Compound  Space group  Method  Result  experiment
Be2Al8SiO16  R3m  r2SCAN meta-GGA  net magnetic moment μ 0.00 Bohr magnetons per atom  -
Li3Pd  Fm-3m  r2SCAN, from the optical spectrum  ω_p,intra 5.79 eV  -
Cu2O  P6422  r2SCAN meta-GGA  modulus of rigidity (G) 22 GPa; Young's modulus of elasticity 61 GPa  Cu2O (Pn-3m): shear modulus = 10.3 GPa (single crystal, ultrasonic); Cu2O (cuprite, Pn-3m): Young's modulus = 30.12 GPa
Cs1 P2 Sc1 Se6  P2₁2₁2₁  r2SCAN+rVV10  net magnetic moment μ 0.00 Bohr magnetons per atom  -